Calculated properties

formula	space group	functional	result	experimental value
Cu2O4Tl	No. 15	r2SCAN	nearest neighbours (Cu–O) 1.83 Å; nearest neighbours (Tl–O) 2.32 Å	-
Hf2N2Zr	No. 166	r2SCAN	elastic constant (C11) 423 GPa; elastic constant (C12) 100 GPa; elastic constant (C13) 125 GPa; elastic constant (C33) 405 GPa; elastic constant (C44) 134 GPa; elastic constant (C14) -27.3 GPa	-
KLaMo2O8	P-3m1	r²SCAN shifted to the HSE06 gap	refractive index at 589 nm (across c) 1.81; refractive index at 589 nm (along c) 1.86	-
Al2O3	No. 15	r2SCAN	volume 9.3 Å³ per atom	Al2O3 (R-3c): volume 8.49 Å³/atom (298 K, diffraction)